First-principles data

formula & symmetry & case & theory & remark & result & measured \\
\hline
TiFeCoSi & F-43m & +0.75% biaxial strain in the (001) plane & WC & - & DOS within ~0.2 eV of E$_{F}$ 0.496 states/eV per atom; average Fermi velocity 2.187 10⁵ m/s; spin polarization around the Fermi energy 97.15 %; largest single-site spin moment (m$_{max}$) 0.588 Bohr magnetons & - \\
SiO2 & P21/c & -1.6% biaxial strain in the (001) plane & HISS & - & computed E$_{g}$ 8.62 eV & unstrained SiO2 (amorphous, fused silica): band gap 9.0 eV (298 K) \\
B35 FeGe & - & -3% biaxial strain in the (10-10) plane & PBEsol & - & DOS within ~0.2 eV of E$_{F}$ 0.896 states/eV per atom; spin polarization around the Fermi energy -66.07 %; largest single-site spin moment (m$_{max}$) 1.334 Bohr magnetons; E$_{strain}$ 21.45 meV/atom; average in-plane normal stress (+ tensile, − compressive) -8.360 GPa & unstrained FeGe (P6/mmm): ordered moment 1.7 μB (for Fe, roughly) \\
orthorhombic MgVO$_{3}$ & Cmcm, #63 & -1% uniaxial strain along [001] & HSE06 & - & lattice constant a 5.257 Å; length of lattice vector b 10.12 Å; c 5.165 Å; crystallographic density D$_{x}$ 2.979 g/cm³; mean NN distance 1.815 Å; minimum first-shell coordination distance d$_{min}$ of V 1.635 Å & - \\
tetragonal Ir$_{2}$CoNiGe$_{8}$ & I4/mmm, #139 & - & HSE06 & - & computed E$_{g}$ 0.00 eV & - \\
fcc Cu & - & - & WC & - & DOS within ~0.2 eV of E$_{F}$ 0.299 states/eV per atom; average Fermi velocity 10.87 10⁵ m/s & - \\
CsRbI2 & P4/mmm & - & r2SCAN & doubtful & hole eff. mass (directional harmonic avg.) 0.973 m₀ & - \\
monoclinic Ba$_{2}$YAu$_{5}$S$_{6}$ & C2/m, #12 & - & HSE06 & - & computed min. direct gap 1.745 eV & - \\
rhombohedral LuH$_{2}$I & R-3m, #166 & - & rVV10 & - & atomic volume 17.0 Å3/atom & - \\
orthorhombic BaTiF$_{6}$ & Cmme, #67 & - & N12-SX & - & computed min. direct gap 6.070 eV & - \\
cubic Rh$_{2}$GaGe & Fm-3m, #225 & - & revTPSS & - & atomic volume 13.7 Å3/atom & - \\
Pt3Au2Cu & P-3m1 & -1.5% uniaxial strain along [1-100], other dimensions held & EAM (force field) & without LO-TO splitting & ω$_{max}$(Γ) 235 cm⁻¹ & - \\